Calculated properties

Experimentally, unstrained ZrB12 (Fm-3m) has a volume of 7.81 Å³/atom (140 K, diffraction). We ran OFR2 on zirconium dodecaboride (ZrB12) (Fm-3m) ((001) in-plane biaxial strain of +2%) and found that its cell volume per atom is 8.1 Å³/atom.

We ran r²SCAN on Pb7S2Se2Te3 (C2/m) and found that its cell volume per atom is 30.9 Å³/atom.

When Fe6InSb (P4/mmm) is calculated with PET-OMat-S (machine-learned potential), the cell volume per atom is 13.7 Å³/atom.

We ran HSEsol on Ti5Au (P4/mmm) and found that its cell volume per atom is 16.7 Å³/atom.